DFT results

According to PBEsol, rhombohedral Pd3NiSi4 [#146] has an average DOS within approximately ±0.2 eV of the Fermi level of 0.348 states/eV per atom. According to AM05, orthorhombic TiGeSi [#43] has an average DOS within approximately ±0.2 eV of the Fermi level of 0.372 states/eV per atom. At the PBE level, orthorhombic Fe3Co2Ni [#65] (biaxial ε∥ = -2%, (001) plane) shows an average DOS within approximately ±0.2 eV of the Fermi level of 0.915 states/eV per atom, a spin polarization around the Fermi energy of -70.38 %, a largest local magnetic moment (spin contribution) of 2.720 μB, an energy difference ΔE with respect to the unstrained lattice of 1.721 meV/atom and an average in-plane stress (tensile positive) of -1.355 GPa. At the r2SCAN level, hexagonal ThSi [#194] (relaxed from the NiAs structure type) shows an average DOS within approximately ±0.2 eV of the Fermi level of 0.719 states/eV per atom, a mean Fermi speed of 3.863 10⁵ m/s and a total energy with respect to the Pnma structure of 301.0 meV/atom. According to revPBE, tetragonal La2NiLiSb4 [#115] (biaxial ε∥ = -2%, (100) plane) has an average DOS within approximately ±0.2 eV of the Fermi level of 0.402 states/eV per atom. Experimentally, unstrained Cu2FeGeS4 (I-42m) has an ordered moment of 3.5 μB (for Fe, 4.2 K, powder neutron diffraction). At the PBEsol level, briartite (Cu2FeGeS4) (+1.6% [001] uniaxial strain) (remark: not the ground state) shows an average DOS within approximately ±0.2 eV of the Fermi level of 0.322 states/eV per atom, a spin polarization around the Fermi energy of -64.37 % and a largest local magnetic moment (spin contribution) of 3.103 μB. At the PBEsol level, Mn2Pd3Ni3 [P-4m2] shows an average DOS within approximately ±0.2 eV of the Fermi level of 0.931 states/eV per atom, a spin polarization around the Fermi energy of -24.22 % and a largest local magnetic moment (spin contribution) of 3.688 μB. At the PBE level, Ca4Li2PbBi [R-3m] (remark: doubtful) shows an average DOS within approximately ±0.2 eV of the Fermi level of 0.513 states/eV per atom. According to r²SCAN+rVV10, orthorhombic WRuIr2 [#25] has an average DOS within approximately ±0.2 eV of the Fermi level of 0.543 states/eV per atom and a mean Fermi speed of 5.286 10⁵ m/s. At the PBE level, hexagonal ordered BaHfSe1.5Te1.5 [#187] shows an average DOS within approximately ±0.2 eV of the Fermi level of 0.259 states/eV per atom. According to LDA, NbSSe [P-6m2] has an average DOS within approximately ±0.2 eV of the Fermi level of 0.892 states/eV per atom. According to LDA, RuCo [R-3m] (on the lattice of RuIr) has an average DOS within approximately ±0.2 eV of the Fermi level of 1.632 states/eV per atom, a mean Fermi speed of 3.545 10⁵ m/s, a spin polarization around the Fermi energy of -18.87 % and a largest local magnetic moment (spin contribution) of 1.176 μB. According to LDA (VWN), Ni2Cu3 [C2/m] (-0.75% biaxial strain in the (100) plane) (remark: doubtful) has an average DOS within approximately ±0.2 eV of the Fermi level of 0.714 states/eV per atom. At the PBE level, B4NAs3 [R3m] shows an average DOS within approximately ±0.2 eV of the Fermi level of 0.035 states/eV per atom. According to LAK, rhombohedral InB3N2As2 [#160] (lattice parameters set to GaB3N2As2 values) (remark: doubtful) has an average DOS within approximately ±0.2 eV of the Fermi level of 0.078 states/eV per atom. According to r2SCAN, ZrC [P63/mmc] has an average DOS within approximately ±0.2 eV of the Fermi level of 0.080 states/eV per atom. At the r²SCAN+rVV10 level, trigonal MoVS2Te2 [#156] shows an average DOS within approximately ±0.2 eV of the Fermi level of 0.154 states/eV per atom, a spin polarization around the Fermi energy of -42.17 % and a largest local magnetic moment (spin contribution) of 0.949 μB. According to r2SCAN, tetragonal VSi2 [#139] has an average DOS within approximately ±0.2 eV of the Fermi level of 0.392 states/eV per atom and a mean Fermi speed of 5.275 10⁵ m/s. According to PBE, tetragonal LaPdAl3 [#107] has an average DOS within approximately ±0.2 eV of the Fermi level of 0.500 states/eV per atom, a modulus of rigidity (Hill average) of 41.72 GPa, a modulus of elasticity (Hill average) of 107.6 GPa, an elastic stiffness c11 of 136.2 GPa, an elastic stiffness c12 of 45.44 GPa and an elastic stiffness c13 of 67.59 GPa. According to LDA, NiAs-type ScTe has an average DOS within approximately ±0.2 eV of the Fermi level of 0.786 states/eV per atom and a mean Fermi speed of 3.365 10⁵ m/s. At the LDA (VWN) level, trigonal WSiC2 [#156] ((0001)-plane biaxial strain: +2.25%, cell clamped out of plane) shows an average DOS within approximately ±0.2 eV of the Fermi level of 0.257 states/eV per atom and a mean Fermi speed of 4.595 10⁵ m/s. At the LAK level, beta-tin Si (biaxial ε∥ = +2%, (001) plane) shows an average DOS within approximately ±0.2 eV of the Fermi level of 0.332 states/eV per atom, a mean Fermi speed of 13.13 10⁵ m/s, an energy difference ΔE with respect to the unstrained lattice of 9.404 meV/atom and an average in-plane stress (tensile positive) of 4.656 GPa. At the optB86b-vdW level, rhombohedral Ti3C2 [#160] ((0001)-plane biaxial strain: +3%, cell clamped out of plane) shows an average DOS within approximately ±0.2 eV of the Fermi level of 0.470 states/eV per atom. At the PBEsol level, monoclinic TaCu [#12] (-1.5% [100] uniaxial strain) shows an average DOS within approximately ±0.2 eV of the Fermi level of 0.749 states/eV per atom, an energy difference ΔE with respect to the unstrained lattice of 0.808 meV/atom and a uniaxial stress σ (positive in tension) of -1.285 GPa.